{"compound": "Ti2CoCu", "space_group": "P4mm", "method": "AM05", "electronic DOS in a window of about ±0.2 eV centered on the Fermi energy [states/eV per atom]": 1.097, "average electron speed at the Fermi level [10⁵ m/s]": 1.924, "spin polarization P close to the Fermi level [%]": -16.36, "maximum local spin moment [Bohr magnetons]": 0.408}
{"compound": "PbCdTe2", "space_group": "Pmn21", "method": "r2SCAN meta-GGA", "remark": "doubtful: it includes the strain energy of another functional's geometry", "formation energy from the elements [eV atom⁻¹]": -0.41}
{"compound": "Zr3SiO8", "space_group": "P2/m", "system": "at 10 gigapascals", "method": "PET-MAD-S 1.6 (machine-learned potential)", "V/N [Å3/atom]": 11.1}
{"compound": "ThAu2Al2", "space_group": "P4/nmm", "system": "+1.5% biaxial strain parallel to (110)", "method": "TPSS", "V/N [Å3/atom]": 20.4}
{"compound": "TiMoN2", "space_group": "P-6m2", "system": "-1% biaxial strain parallel to (0001)", "method": "DFT (PBEsol)", "V/N [Å3/atom]": 9.5}
{"compound": "Si2GeN4", "space_group": "P1", "method": "DFT (PBEsol)", "V/N [Å3/atom]": 11.1}
{"compound": "Cr2F5", "space_group": "C2/c", "system": "spins alternating (001) planes", "method": "DFT (PBE)", "ρ_calc [g/cc]": 3.518, "mean nearest-neighbor separation [Å]": 1.935}
{"compound": "NaV5Nb4O18", "space_group": "Cm", "method": "PBE+U", "formation energy from the elements [eV atom⁻¹]": -2.69}
{"compound": "IrRuCo2", "space_group": "P4/mmm", "system": "in the TaRuCo2 lattice", "method": "DFT (PBE)", "mean nearest-neighbor separation [Å]": 2.635, "mean distance d_avg of the 12 nearest atoms from the Ir site [Å]": 2.638}
{"compound": "BaPbHfZrO6", "space_group": "Pmmm", "system": "uniaxially strained by +1% along [010]", "method": "r2SCAN meta-GGA", "d_max from Pb to its first coordination shell [Å]": 2.976, "mean ε_trans [%]": -0.268}
{"compound": "PdNiAu2Sn4", "space_group": "P-3m1", "method": "vdW-DF-C09", "electronic DOS in a window of about ±0.2 eV centered on the Fermi energy [states/eV per atom]": 0.427}
{"compound": "MgHfO3", "space_group": "R3c", "method": "DFT (PBE)", "formation energy from the elements [eV atom⁻¹]": -3.22}
{"compound": "SiGe", "space_group": "R-3m", "method": "Tersoff (force field)", "V/N [Å3/atom]": 21.3}
{"compound": "matlockite-type BaFCl", "space_group": "P4/nmm", "method": "PET-OMat-S (machine-learned potential)", "V/N [Å3/atom]": 24.3, "experiment": "volume = 23.56 Å³/atom (diffraction)"}
{"compound": "Zr3Nb2N5", "space_group": "R-3m", "system": "at 3 GPa", "method": "DFT-LDA", "lattice constant a [Å]": 3.143, "lattice parameter c [Å]": 38.46, "ρ_calc [g/cc]": 8.019, "mean nearest-neighbor separation [Å]": 2.212, "mean distance d_avg of the 6 nearest atoms from the Zr site [Å]": 2.239}
{"compound": "W2SeTe3", "space_group": "P3m1", "system": "-4.5% uniaxial strain along [1-100]", "method": "rev-vdW-DF2", "σ (uniaxial, tension positive) [GPa]": -7.199}